Ruddlesden-Popper barium orthostannate in I4/mmm, no. 139, biaxially strained by +3% in the (001) plane by RPBE → calculated min. direct gap 2.208 eV
lonsdaleite (carbon), biaxially strained by -4.5% in the (10-10) plane by HSEsol → calculated min. direct gap 5.189 eV; vs experiment: unstrained C (Fd-3m): smallest direct gap 7.3 eV (ultraviolet reflectance with Kramers-Kronig analysis)
ScH2F in P4/mmm, on the lattice of InH2F by DFT-HSE06 → calculated min. direct gap 3.684 eV
InAlBN3 in P3m1 by r2SCAN+rVV10 → calculated min. direct gap 0.205 eV